First-principles data

Within BEEF-vdW, Bi₃Sb₂Se (space group P-3m1) is found to have a volume per atom of 32 Å³/atom.
Within DFT-HSE06, ZrMoAl₆ (space group P4/mmm) is found to have a volume per atom of 16 Å³/atom.
Y₂Ni₂Te (space group P-6m2) was studied in DFT-PBEsol, where its density of states within about 0.2 eV of the Fermi energy equals 1.189 states/eV per atom.
Within DFT-PBEsol, InAl5N6 (space group R3) is found to have a C33 of 337.1 GPa, a C44 of 94.75 GPa, an isotropic Poisson ratio (VRH) of 0.266, a calculated Vickers hardness (empirical relation) of 15.82 GPa, a longitudinal sound speed in the polycrystalline material of 8.925 km s⁻¹ and a transverse elastic wave velocity in the polycrystal of 5.040 km s⁻¹.
PtSnSe (space group Pca21) was studied in PET-MAD-S 1.6 (machine-learned potential), where its G_VRH equals 57.92 GPa, its VRH-averaged elastic modulus E equals 147.2 GPa, its isotropic Poisson ratio (VRH) equals 0.271, its longitudinal sound speed in the polycrystalline material equals 4.225 km s⁻¹, its transverse elastic wave velocity in the polycrystal equals 2.370 km s⁻¹ and its Debye temperature derived from elastic moduli equals 284.2 K.
Within DFT-PBEsol, BaMgSe₂ (space group R3m) is found to have a lowest q = 0 optical phonon frequency ν_opt (minus sign if imaginary) of 97.67 cm⁻¹.
VAu₂ (space group Immm) was studied in DFT-r2SCAN (remark: not the ground state; doubtful: it relaxed to a cell whose proportions differ from the given one's by over 8%), where its density of states within about 0.2 eV of the Fermi energy equals 0.647 states/eV per atom, its mean magnitude of the group velocity on the Fermi surface equals 3.484 10⁵ m/s, its spin polarization P close to the Fermi level equals 53.90 %, its G_VRH equals 38.54 GPa, its VRH-averaged elastic modulus E equals 105.9 GPa and its highest spin magnetic moment among all atomic sites equals 2.109 μ_B.
Measurements on Cu3Sn (Cmcm) find a resistivity of 8.93 μΩ cm (polycrystal, 295 K, van der Pauw). Within DFT-PBEsol, Cu₃Sn (space group I4/mmm) is found to have a resistivity ρ at 300 K of 6 μΩ-cm.
As measured, BaSn2S3 (P21/m) has a volume of 26.70 Å³/atom (diffraction). BaSn₂S₃ (space group C2/c) was studied in PET-OMat-S (machine-learned potential), where its volume per atom equals 34 Å³/atom.
Experimentally, La3TaO7 (Cmcm) has a band gap of 4.6 eV (orthorhombic weberite). weberite-type La3TaO7 (space group Cmcm) was studied in RS-DDH, where its theoretical min. direct gap equals 5.679 eV.
Within DFT-r2SCAN, ordered CdS₀.₆Se₀.₄ (space group I-4m2) (-2% [001] uniaxial strain) is found to have a volume per atom of 27 Å³/atom.
Within DFT (LDA), Zr₄InO₂Se (space group P-6m2) is found to have a theoretical energy band gap of 0.0 eV.
LaAuO (space group P4/nmm) was studied in mBEEF, where its electron effective mass equals 0.26 m₀.
Within DFT-r2SCAN, LiNbO3-type LiTaO₃ (under biaxial strain of -1.6% in the (10-10) plane) is found to have a strain-induced change in total energy of 5.293 meV atom⁻¹ and an avg. in-plane stress (+ = tension) of -5.123 GPa.
ordered Sn₀.₅Ge₂.₅N₄ (space group F-43m) (ε_biax = +1.6% in the (001) plane, all other strains zero) was studied in HISS, where its theoretical min. direct gap equals 3.519 eV.
CoPd₇ (space group Fm-3m) was studied in DFT (LDA), where its density of states within about 0.2 eV of the Fermi energy equals 1.686 states/eV per atom, its spin polarization P close to the Fermi level equals -36.99 % and its highest spin magnetic moment among all atomic sites equals 2.047 μ_B.
Within SCAN, CaPtSiGe₂ (space group I4mm) (under biaxial strain of +1.2% in the (110) plane) is found to have a density of states within about 0.2 eV of the Fermi energy of 0.295 states/eV per atom, a strain-induced change in total energy of 2.254 meV atom⁻¹ and an avg. in-plane stress (+ = tension) of 1.703 GPa.
Sr2Bi3 (space group Immm) was studied in PET-OMat-S (machine-learned potential), where its lowest q = 0 optical phonon frequency ν_opt (minus sign if imaginary) equals 34.01 cm⁻¹.
ZnGePAs (space group R3m) (P = 2 GPa) was studied in DFT (LDA), where its volume per atom equals 20 Å³/atom.
Within DFT-r2SCAN, ordered Mg₀.₂₅Hg₀.₇₅S (space group C2/m) is found to have a formation energy from the elements of -0.5 eV atom⁻¹.
Within optB88-vdW, Ba₃PtAu₂As₃ (space group R32) is found to have a formation energy from the elements of -1.0 eV atom⁻¹.
Within DFT-r2SCAN, Ta2O5 (space group Cmmm) (+2.4% biaxial strain in the (010) plane, other dimensions held) is found to have a strain-induced change in total energy of 28.71 meV atom⁻¹ and an avg. in-plane stress (+ = tension) of 13.12 GPa.
Within DFT-r2SCAN, Ga₅Al₂As₄Sb₃ (space group R3m) (ε_biax = -1.5% in the (10-10) plane, all other strains zero) is found to have a lowest q = 0 optical phonon frequency ν_opt (minus sign if imaginary) of 31.63 cm⁻¹.
KAuCdS₂ (space group P2/c) was studied in HSE06+BSE, where its refractive index at 589 nm including excitonic effects equals 2.522.
Within SG4, Ca₂AlTaO₆ (space group Fm-3m) is found to have a harmonic mean of the directional hole effective masses of 1.126 m₀, a G_VRH of 109.8 GPa, a VRH-averaged elastic modulus E of 275.7 GPa, a C11 of 347.3 GPa and a C12 of 108.2 GPa.
Within optB88-vdW, CaSc2Ru (space group P4/mmm) is found to have a formation energy from the elements of -0.3 eV atom⁻¹.
Within OFR2, Y3PdZn2 (space group P-3m1) is found to have a formation energy from the elements of -0.5 eV atom⁻¹.
Experimentally, Al0.2Ga0.8N (alloy, P63mc) has an optical gap of 3.88 eV (film, 298 K, n-type, on sapphire, transmission cut-off near 320 nm, optical transmission). Within DFT-HSE06, Ga4AlN5 (space group I-4m2) is found to have a theoretical energy band gap of 3.5 eV.
MgCdZn₂S₄ (space group R3m) was studied in DFT-PBEsol, where its C13 equals 44.83 GPa, its C33 equals 122.2 GPa, its C44 equals 18.35 GPa, its isotropic Poisson ratio (VRH) equals 0.345, its longitudinal sound speed in the polycrystalline material equals 5.047 km s⁻¹ and its transverse elastic wave velocity in the polycrystal equals 2.455 km s⁻¹.
CaY₂SnO₆ (space group R3) (ε_biax = +4.5% in the (10-10) plane, all other strains zero) was studied in MACE-MPA-0 (machine-learned potential), where its strain-induced change in total energy equals 44.53 meV atom⁻¹ and its avg. in-plane stress (+ = tension) equals 10.01 GPa.
AgNi₄Sn (space group F-43m) was studied in TM, where its volume per atom equals 13 Å³/atom.
Within DFT-r2SCAN, Ca₂Hf₃O₈ (space group C2/m) (under +1.5% shear between [100] and [010]) is found to have a strain-induced change in total energy of 0.337 meV atom⁻¹ and a shearing stress of 0.511 GPa.